DFT results

Crystal & Symmetry & System & Theory & Remark & Result & lab value \\
\hline
orthorhombic Pr$_{5}$PdSb$_{2}$ & #62 & - & r2SCAN+rVV10 & 4f moments left out; the magnetic order is undecided & largest atomic moment 0.08 μB; magnetisation 0.03 T; size of the spin polarisation at Fermi level 21 %; lead of parallel spins over the best other order 2 meV per magnetic atom & - \\
Ta2C & R-3m & (0001) surface & r2SCAN meta-GGA & - & work function 5.03 eV & - \\
BaSrHfZrO6 & F-43m & - & HSE06 hybrid DFT & - & calculated least direct gap 5.00 eV; calculated band gap with spin-orbit coupling 4.95 eV & - \\
NiFeV4O12 & C2/m & - & r2SCAN meta-GGA & - & volume 11.1 Å³ per atom & - \\
rhombohedral diantimony triselenide & - & - & a fit to the RPA's screening (on r2SCAN's bands) & - & inverse range of the screening 1.19 Å⁻¹ & - \\
cubic Ca$_{4}$Cd$_{3}$Pb & #229 & - & r2SCAN+rVV10 & - & shear modulus 29 GPa; Young's modulus 70 GPa & - \\
Ho2V2O7 & Fd-3m & - & r2SCAN meta-GGA & - & volume 11.2 Å³ per atom & - \\
Ni16ZrSi15O48 & P1 & - & r2SCAN+U & - & energy of formation -2.36 eV per atom & - \\
InAsSe3 & R3m & - & HSE06+D3 & - & volume 22.8 Å³ per atom & - \\
Nb5In & C2/m & (111) surface & r2SCAN meta-GGA & - & surface energy 2.19 J/m² & - \\
gray tin (elemental tin) & - & non-spin-polarized & r2SCAN+rVV10 & - & volume 34.9 Å³ per atom & Sn (Fd-3m): volume 34.19 Å³/atom (diffraction) \\
rhombohedral Cu$_{4}$Al$_{3}$ (10-10) surface & #148 & - & r2SCAN meta-GGA & - & surface energy 1.29 J/m² & - \\
tetragonal AgIn$_{3}$Sb$_{2}$Te$_{2}$ (100) surface & #115 & slab: large & the study of adsorption in HSE06+D4 (starting from r2SCAN+rVV10's structures) & - & adsorption energy of H by HSE06+D4 0.35 eV & - \\
monoclinic Be$_{31}$CrO$_{32}$ & #8 & - & r2SCAN meta-GGA & the magnetic order is undecided & net moment 0.06 μB per atom & - \\
tetragonal TiSnO$_{4}$ & #113 & - & r2SCAN meta-GGA & - & density 5.67 g/cm³; energy above competing phases 43 meV/atom; cohesive energy 5.77 eV/atom & - \\
VMn & Pm-3m & - & r2SCAN meta-GGA & - & largest atomic moment 2.62 μB; magnetisation 0.09 T; size of the spin polarisation at Fermi level 6 % & - \\
Ni$_2$TbSb$_2$ & P4/nmm, tetragonal & (113) surface, spin-restricted & r2SCAN meta-GGA & - & work function 4.24 eV & - \\
CaLu7Bi8O32 & P1 & - & B3LYP & the magnetic order is undecided & net moment 0.02 μB per atom & - \\
cubic PtSi$_{2}$ & #225 & - & r2SCAN meta-GGA & - & volume 16.0 Å³ per atom & - \\
Ag3SeF2 & Immm & - & r2SCAN+rVV10 & - & net moment 0.00 μB per atom & - \\
MgCdZn2Se4 & I-42m & neutral Se vacancy, Se-rich & HSE06 hybrid DFT & - & defect formation energy 3.56 eV & - \\
monoclinic Cu$_{2}$HgIn$_{2}$S$_{5}$ (20-1) surface & #8 & - & r2SCAN meta-GGA & - & surface energy 0.44 J/m² & - \\
orthorhombic Ca$_{4}$RhZn$_{3}$ & #25 & - & r2SCAN meta-GGA & - & energy of formation -0.33 eV per atom & - \\
monoclinic CaTi$_{8}$Sn$_{15}$O$_{32}$ & #8 & - & r2SCANh & - & net moment 0.00 μB per atom & - \\
orthorhombic PrSnGe (010) surface & #63 & - & r2SCAN meta-GGA & - & adsorption energy of whole N2 in r2SCAN -0.64 eV & - \\
hexagonal MoRu$_{3}$ (0001) surface & #187 & - & r2SCAN meta-GGA & - & surface energy 2.44 J/m² & - \\
trigonal Dy$_{2}$O$_{2}$(CN$_{2}$) & #164 & - & the study of doping limits (r2SCAN+rVV10, against HSE06's band edges) & - & n-type doping limit below the conduction-band bottom 1.42 eV; p-type doping limit above the valence-band top 1.90 eV & - \\
cubic ordered GaSb$_{0.25}$As$_{0.75}$ & #215 & neutral gallium vacancy defect ($\mathrm{Vac_{Ga}}$) & r2SCAN+rVV10 & - & change of the net moment by a vacancy 0.00 μB & - \\
triclinic ordered Sb$_{2}$Se$_{2.25}$S$_{0.75}$ & #2 & substitutional chromium impurity at the antimony site ($\mathrm{Cr_{Sb}}$) & r2SCAN+rVV10, against HSE06's band edges & - & defect's acceptor level, above the valence-band top 1.17 eV; defect's deepest level, from the nearer band edge 0.32 eV & - \\
orthorhombic Sc$_{2}$Si & #62 & - & r2SCAN meta-GGA & - & largest atomic moment 0.49 μB; magnetisation 0.35 T; size of the spin polarisation at Fermi level 13 %; lead of parallel spins over the best other order 27 meV per magnetic atom & - \\
monoclinic HfO2 & P21/c & interstitial Mg & r2SCAN, against HSE06's band edges & - & defect's deepest level, from the nearer band edge 0.87 eV & - \\
Ca4LaO(BO3)3 & Cm & (20-1) surface & r2SCAN meta-GGA & - & surface energy 0.71 J/m² & - \\